When a nanosheet of GeSb2STe3 [R3m, rhombohedral] (1 layer thick) is calculated with HSE06 (remark: doubtful), the CBM depth below vacuum is 5.08 eV.

When the (11-20) InGaAlAs3 surface [P3m1, trigonal] (8.2 Å thick film) is calculated with PBEsol, the mean nearest-neighbor separation is 2.471 angstrom, the distance between the top and bottom atomic planes of the slab is 7.083 angstrom and the shortest interatomic distance is 2.426 angstrom.

When a nanosheet of MnAsS3 is calculated with PBEsol (remark: not the ground state), the net magnetic moment μ is 0.40 μB per atom.

We ran PBEsol+D3 on BaS2 [Cmmm] (remark: doubtful: it includes the strain energy of another functional's geometry) and found that its E_form is -1.48 eV/atom.

We ran r2SCAN on Al replacing Sn (Al_Sn) (next to 2 C and 2 Ge) in SnSi2CGe2 [P1, triclinic] (1 in every 6 substituted) and found that its a-axis lattice constant is 3.703 angstrom, its unit-cell edge length b is 7.530 angstrom, its lattice parameter c is 8.536 angstrom, its mean distance between the dopant and its 4 nearest neighbours is 2.324 angstrom and its relative change in volume per atom is -1.730 %.

When CdZnSe2 [Pmc2_1, orthorhombic] is calculated with HSE06@PBE, the calculated E_gap is 1.71 eV. When CdZnSe2 (alloy, F-43m) is measured, the band gap is 2.1 eV (experimental value quoted from Adachi's 2009 compilation).

We ran rSCAN on Ga substituting for Cd in a sheet of CdI2 (1 in 12) and found that its total spin magnetic moment of the cell is 1 Bohr magnetons and its largest on-site spin moment is 0.309 Bohr magnetons.

When the (100) Ga2S2Se surface [Imm2, orthorhombic] (5.6 Å thick film) is calculated with PBEsol+D3(BJ) (remark: doubtful: it includes the strain energy of another functional's geometry), the γ_surf is 0.67 J m-2.